First-principles data

formula & space group & case & functional & remark & result & measured \\
\hline
AlCo3MoNb3 & #187 & - & vdW-DF-C09 & - & electronic density of states near the Fermi level (within about 0.2 eV) 0.837 states/eV per atom & - \\
C40H60N2O6 & #2 & pressurized to 4 GPa & N12-SX & - & theoretical minimum vertical band gap 1.605 eV & C40H60N2O6 (P-1): optical gap 1.91 eV (film, optical absorption) \\
manganese perrhenate & #164 & +1.5% biaxial strain parallel to (0001) & rVV10 & not the ground state & largest local magnetic moment (spin contribution) 4.179 μB; elastic strain energy 1.235 meV/atom; direction-averaged in-plane stress σip (positive for tension) 0.798 GPa & - \\
gamma′-trinickel aluminide & #221 & -1% biaxial strain parallel to (001) & DFT-PBEsol & - & net spin moment 0.17 μ_B/atom & unstrained Ni3Al (Pm-3m): saturation moment per atom 0.0563 μB (magnetization measurement) \\
Sc5Ta4S & I4/mmm & - & DFT-r2SCAN & - & volume per atom 21.0 Å3/atom & - \\
LiAuK2Te2 & #12 & - & PET-OMat-S (machine-learned potential) & - & volume per atom 38.6 Å3/atom & - \\
Ge2SiN4 & #122 & - & DFT-r2SCAN & - & optical absorption threshold at 10 per micron 4.905 eV; reflectance R at λ = 589 nm 15.08 %; real refractive index (589 nm) 2.270; imaginary part of the refractive index at 589 nm 0.000; real refractive index (193 nm) 2.758; imaginary part of the refractive index at 193 nm 0.801 & - \\
AgLuSi & #189 & - & DFT-PBEsol & - & formation energy from the elements -0.63 eV per atom & - \\
In4Au2LuY & #38 & - & DFT-r2SCAN & - & formation energy from the elements -0.58 eV per atom & - \\
Co7W & #225 & - & EAM (force field) & - & volume per atom 11.9 Å3/atom & - \\
stannite HgCu2GeS4 & #121 & - & DFT-HSE06 & - & volume per atom 20.2 Å3/atom & volume 19.84 Å³/atom (diffraction) \\
α-PbO2-type tin(IV) oxide & - & +2.4% [001] uniaxial strain, lateral dimensions fixed & DFT-HSE06 & - & mean NN distance 2.048 Å; smallest first-neighbour distance of tin 2.048 Å; longest Sn–X distance (X = first-shell neighbor) 2.108 Å & - \\
PbPd5As & #123 & at the lattice parameters of Pd5PbP & DFT-HSE06 & - & theoretical E_gap 0.00 eV & - \\
NbTa3Na4O12 & #229 & - & DFT-PBEsol & doubtful & average electron effective mass 0.39 m0 & - \\
ditantalum boride & #140 & +4.5% biaxial strain in (001), no Poisson relaxation & rSCAN & - & electronic density of states near the Fermi level (within about 0.2 eV) 0.483 states/eV per atom & - \\
TlRb4H5 & #166 & - & DFT-HSE06 & - & D_calc 3.560 g/cm^3; mean NN distance 2.937 Å; cell length a 4.211 Å; lattice parameter c 50.23 Å; mean Tl-site bond distance (CN = 6) 2.824 Å & - \\
CrRaS2 & #129 & magnetic moments reversed on every other (100) plane & HSE03 & - & net spin moment 0.00 μ_B/atom & - \\
Mo3Ta4 & #107 & - & EAM (force field) & - & lowest q = 0 optical phonon frequency ν_opt (minus sign if imaginary) 68.35 1/cm & - \\
RhLiCs2F6 & #164 & - & DFT-PBEsol & - & polycrystalline shear modulus in the Voigt-Reuss-Hill approximation 10.07 GPa; modulus of elasticity (Hill average) 26.89 GPa; elastic stiffness c11 50.18 GPa; elastic stiffness c12 20.87 GPa; elastic stiffness c13 9.74 GPa & - \\
Cs4Pd2Te3Se & Cmc21 & Cm order with 50% unlike pairs & optB88-vdW & - & theoretical E_gap 0.99 eV & - \\
CH7P7O4 & #7 & - & r²SCAN+D3(BJ) & - & formation energy from the elements -0.40 eV per atom & - \\
YScO3 & Pnma & +0.5% uniaxial strain along [100] & DFT-PBEsol & - & volume per atom 12.1 Å3/atom & - \\
Al2Ga2PSb3 & #1 & P1 configuration, 42% heteroatomic pairs & DFT-r2SCAN & - & average electron effective mass 0.12 m0 & - \\
PdCo & #166 & pressurized to 10 GPa & r²SCAN-L & - & net spin moment 1.06 μ_B/atom & PdCo (phase not stated) at ambient pressure: saturation moment per atom 1.16 μB \\